DFT results

[PBEsol] Zr6CO2 (P-31m): calculated band gap E_g = 0.00 eV
[PBEsol] Sn2Pb7Si (Cm): atomic volume = 37.3 Å3/atom
[r2SCAN+D3(BJ)] H8As2ClF (F-43m) (remark: doubtful: it includes the strain energy of another functional's geometry): ΔH_f = -0.21 eV atom⁻¹
[LDA] MgCdSe2 (Amm2), +1% biaxial strain in the (100) plane: calculated band gap E_g = 1.12 eV
[r2SCAN] Sc2RuAu (Pm-3m): DOS within ~0.4 eV of E_F = 0.502 states/eV per atom
[r2SCAN+rVV10] InSc3N3Sb (P3m1): DOS within ~0.2 eV of E_F = 0.316 states/eV per atom
[rev-vdW-DF2] CdGeMg2O4 (Pmm2), on the lattice of CdSnMg2O4: median ħω of optical transitions = 4.719 eV
[r2SCAN+D3(BJ)] Zr2HfS4Se2 (Cm) (remark: doubtful): electron effective mass = 0.62 mₑ
[PBEsol] Ga4B4As6BiSb (Pm): ΔH_f = 0.10 eV atom⁻¹
[r2SCAN] VMn2 (Fd-3m): bulk modulus K = 263 GPa
[PBEsol] tetragonal BaTiO3 (P4mm): atomic volume = 12.7 Å3/atom; vs observed: volume 12.85 Å³/atom (diffraction)
[r2SCAN] BaAlBr6 (Fm-3m), at 1.5 GPa: DOS within ~0.2 eV of E_F = 1.213 states/eV per atom